First-principles data

Compound	Symmetry	System	Theory	Result	measured
LaS (lanthanum monosulfide)	P6_3/mmc	-	DFT (LDA)	atomic volume 24.6 Å³/atom	LaS (Fm-3m): volume = 24.24 Å³/atom (diffraction)
InB3P4	I-42m	-	DFT-PBEsol	atomic volume 14.3 Å³/atom	-
LaRu2P2	I4/mmm	on the lattice of LaNi2P2	DFT-PBEsol	N(E) within ~0.2 eV of EF 0.449 states/eV per atom	-
CsKH2F4	I422	-	DFT-PBEsol	formation enthalpy -2.31 eV/atom	-
NiSe (nickel selenide)	P6_3/mmc	on the lattice of NiS	DFT-r2SCAN	Debye temperature from elastic wave velocities 302.6 K	-
ordered Rb0.25K0.75H	Pm-3m	-	DFT-PBEsol	theoretical density 1.857 g/cm3; ⟨dNN⟩ 2.849 Å; lattice parameter a 5.697 Å; average distance from K to its 6 nearest neighbors 2.849 Å; average distance from Rb to its 6 nearest neighbors 2.849 Å	-
CaMg2Sb2	P-3m1	at 3 GPa	GW (G0W0 from PBE)	computed E_gap 1.33 eV	-
hexagonal zinc sulphide	-	at 4 GPa	GW (G0W0 from PBEsol)	computed E_gap 3.64 eV	ZnS (2H, P63mc) at ambient pressure: band gap = 3.91 eV (2 K, gap at Gamma)
SrSn2Si2	P-3m1	-	DFT-PBEsol	N(E) within ~0.2 eV of EF 0.262 states/eV per atom; directionally averaged bare plasma frequency 4.054 eV; basal-plane Drude plasma energy ħω_p 4.676 eV; free-carrier plasma energy in the c direction 2.360 eV; direction-averaged resistivity scaling figure of merit (ρ0λ) 25.55 10⁻¹⁶ Ω m²; product of resistivity and electron mean free path in the ab plane 19.87 10⁻¹⁶ Ω m²	-
Mo	Im-3m	at 10 GPa	DFT-PBE	computed E_gap 0.00 eV	Mo (Im-3m) at ambient pressure: band gap = 0 eV (a metal, no gap)
rock-salt SrS	Fm-3m	+3.6% uniaxial strain along [111]	DFT-PBEsol	lattice parameter a 6.011 Å; theoretical density 3.666 g/cm3; ⟨dNN⟩ 3.005 Å; distance from sulfur to the closest atom in its first coordination shell 3.005 Å; maximum first-shell S–neighbour separation r_max 3.005 Å; average strain perpendicular to the loading direction -0.976 %	unstrained SrS (Fm-3m): a = 6.02 Å, density = 3.643 g/cm³
zinc-blende ZnTe	-	+3% biaxial strain in the (001) plane	GW (G0W0 from PBE)	computed E_gap 1.97 eV	unstrained ZnTe (F-43m): band gap = 2.3 eV (bulk)